Ca1 N1 Sn1 Y2 in P4/mmm, #123 by LDA -> lowest optical phonon at the zone centre (negative if imaginary) 116.3 cm⁻¹
anatase (TiO2), +0.8% uniaxial strain parallel to [001] by GFN1-xTB (tight binding) (remark: without LO-TO splitting) -> top optical phonon 538 cm-1; vs experiment: unstrained TiO2 (anatase, I41/amd): highest zone-centre phonon = 639 cm⁻¹ (powder, Raman)